Compound  Symmetry  System  Method  V/N [Å3/atom]  experimental value
hexagonal indium phosphide  P6̄m2  -  r2SCAN meta-GGA  21.6  InP (F-43m): volume 25.27 Å³/atom (diffraction)
tetragonal CoYP₂  I4̄m2  -  HSE06 hybrid DFT  16.1  -
hexagonal GaZnBa  P6₃/mmc  -  PET-OMat-S (machine-learned potential)  29.6  -
TaIrCu  Imm2  -  HSE06 hybrid DFT  14.5  -
trigonal VPbAsO₆  P312  -  r2SCAN meta-GGA  12.7  -
trigonal Zr₂HfS₂Se₄  P3m1  -  rev-vdW-DF2  24.1  -
tetragonal Mg₄PbSeTe₄  I4/mmm  at 6 GPa  HSE06 hybrid DFT  24.3  -
monoclinic GaAlAsSb  Cc  -  r²SCAN-L  25.8  -
tetragonal ScCuCl₄  I4̄  -  r²SCAN+D3(BJ)+SOC  25.2  -
rhombohedral CaBaTe₂  R3m  -  PET-MAD-S 1.6 (machine-learned potential)  37.8  -
rhombohedral Mg₂STe  R3m  -  SevenNet-l3i5+D3(BJ) (machine-learned potential)  27.2  -
tetragonal Pt₄Ta  I4/m  -  HSE06 hybrid DFT  15.5  -
2H-copper gallium oxide  P6₃/mmc  -  PET-MAD-S 1.6 (machine-learned potential)  10.9  CuGaO2 (R-3m): volume 11.32 Å³/atom (diffraction)
monoclinic In₅Br₃I₂  C2/m  -  PET-OMAD-S (machine-learned potential)  36.0  -
Zr4GaC2P  P-6m2  -  DFT-LDA  15.6  -
monoclinic HfZrSe₂Te₂  P2/m  -  r²SCAN+rVV10  28.4  -
hexagonal aluminum monoselenide  P6₃/mmc  -  r²SCAN+D3(BJ)  23.5  -
hexagonal AlPd₂Hf  P6₃/mmc  -  DFT (PBEsol)  16.5  -
L21-AlTiNi₂  -  -  r2SCAN meta-GGA  12.5  -
LaHfNi2Ge2  P-3m1  -  HSE06 hybrid DFT  18.2  -
rhombohedral RbCl₃  R3̄m  -  MACE-MPA-0+D3(BJ) (machine-learned potential)  44.5  -
orthorhombic Ag₃Sb  Pmmn  -  MACE-MPA-0 (machine-learned potential)  20.1  volume 19.03 Å³/atom (diffraction)
monoclinic InBr₂I  C2/m  -  DFT-LDA  31.7  -
orthorhombic Ge₂N₂O  Cmc2₁  -  DFT (PBEsol)  13.9  volume 13.68 Å³/atom (diffraction)